{"compound": "Co4AsP3SeS3", "space_group": "R3", "method": "PBE0-1/3", "calculated band gap E_g [eV]": 3.1}
{"compound": "PbSnSSe", "space_group": "R3m", "system": "-3% biaxial strain in the (0001) plane", "method": "mBJ", "calculated band gap E_g [eV]": 0.0}
{"compound": "Rb2SeCl4I2", "space_group": "I4/mmm", "method": "HSE06 hybrid DFT", "calculated band gap E_g [eV]": 2.1}
{"compound": "Ba3STe2", "space_group": "I4/mmm", "method": "MN15", "calculated band gap E_g [eV]": 3.3}
{"compound": "ordered Ba2Se0.5S2.5", "space_group": "Cm", "method": "GGA-PBEsol", "calculated band gap E_g [eV]": 1.5}
{"compound": "HfRhPtAl", "space_group": "I-4m2", "method": "HSE06 hybrid DFT", "calculated band gap E_g [eV]": 0.0}
{"compound": "Sc2O2S", "space_group": "P-3m1", "system": "+3% biaxial strain in the (0001) plane, other dimensions held", "method": "WC", "calculated band gap E_g [eV]": 1.9}
{"compound": "MnPt2Ga", "space_group": "P4/mmm", "method": "HSE06 hybrid DFT", "remark": "not the ground state", "calculated band gap E_g [eV]": 0.0}
{"compound": "MoP2", "space_group": "Fd-3m", "method": "HSE06 hybrid DFT", "calculated band gap E_g [eV]": 0.0, "experimental value": "MoP2 (orthorhombic Cmc21): band gap 0 eV (metallic, no gap)"}
{"compound": "SnS2", "space_group": "Pna21", "method": "DD-RSH-CAM", "calculated band gap E_g [eV]": 3.5, "experimental value": "SnS2 (P-3m1): band gap 2.2 eV (298 K, direct)"}
{"compound": "MgPSe3", "space_group": "R-3", "method": "DD-RSH-CAM", "calculated band gap E_g [eV]": 3.5}
{"compound": "RhAsSe", "space_group": "P213", "method": "DFT-LDA", "calculated band gap E_g [eV]": 0.9}
{"compound": "AuCuIn2O4", "space_group": "P-6m2", "system": "at 4 GPa", "method": "GGA-PBEsol", "remark": "doubtful: the gap is so narrow that the bands may be crossed or inverted", "calculated band gap E_g [eV]": 0.1}
{"compound": "ZrSn2S4Se2", "space_group": "P3m1", "system": "+3% uniaxial strain along [11-20], other dimensions held", "method": "DD-RSH-CAM", "calculated band gap E_g [eV]": 1.5}
{"compound": "Ca2MgRh2", "space_group": "Immm", "method": "HSE06 hybrid DFT", "calculated band gap E_g [eV]": 0.0}
{"compound": "Li2O", "space_group": "Pnma", "system": "+1.6% uniaxial strain along [100]", "method": "HSE06 hybrid DFT", "calculated band gap E_g [eV]": 7.5, "experimental value": "unstrained Li2O (Fm-3m): optical gap 6.6 eV (optical absorption)"}